Sc3In2Al3N8 [Cm] was studied in vdW-DF2, where its computed band gap equals 1.91 eV.

Within r²SCAN, AlTaO4 (aluminum tantalate) [Cmc2_1, orthorhombic] is found to have a computed band gap of 3.85 eV.

Within PBE, Ga3 N5 Y2 [I4/mmm, tetragonal] (at the lattice parameters of Y2Sc3N5) is found to have a computed band gap of 0.39 eV.

Within vdW-DF-C09, Bi1 O6 Pb2 Ta1 [P4/mmm, tetragonal] is found to have a computed band gap of 0.00 eV.

Within HSE06@PBE, CsAlO2 (cesium aluminate) [Fd-3m, cubic] is found to have a computed band gap of 5.94 eV.

Within HSE06@PBE, K3 Nb1 O9 Ta2 [P-3m1, trigonal] is found to have a computed band gap of 3.69 eV.

C2 Ta1 Zr1 [P-6m2, hexagonal] (P = 6 GPa) was studied in LAK, where its computed band gap equals 0.00 eV.

TaVO5 [I4mm] was studied in PBEsol (remark: doubtful: the gap is so narrow that the bands may be crossed or inverted), where its computed band gap equals 0.12 eV.

As measured, unstrained Sb2O3 (senarmontite, Fd-3m) has a band gap of 4.2 eV. Within HSE06@PBE, cubic antimony trioxide (under biaxial strain of -0.5% in the (001) plane) is found to have a computed band gap of 4.01 eV.

As measured, unstrained C (diamond, Fd-3m) has a band gap of 5.45 eV (298 K). diamond (carbon) (+1.8% [110]/[001] shear strain) was studied in PBEsol0, where its computed band gap equals 5.93 eV.

Within r2SCAN+D3(BJ), Al1 As1 B1 N1 [P-6m2, hexagonal] is found to have a computed band gap of 0.32 eV.

Within HSE06, Ba1 Nb1 O6 Sc1 Sr1 [P4/nmm, tetragonal] is found to have a computed band gap of 1.92 eV.

Within PBEsol, Mo1 Si6 W2 [C2/m, monoclinic] ((001) biaxial strain, ε∥ = -4.5%, ε⊥ = 0) is found to have a computed band gap of 0.00 eV.

Experiment gives unstrained MgF2 (P42/mnm) a band gap of 12.4 eV (reflectance). rutile MgF2 [P42/mnm] (+2% biaxial strain in the (001) plane) was studied in r²SCAN, where its computed band gap equals 7.65 eV.

MgIn2Se4 [R-3m] was studied in LDA, where its computed band gap equals 0.19 eV.

Pd1 Sn1 Th1 [F-43m, cubic] (at the lattice parameters of ThNiSn) was studied in SCAN, where its computed band gap equals 0.52 eV.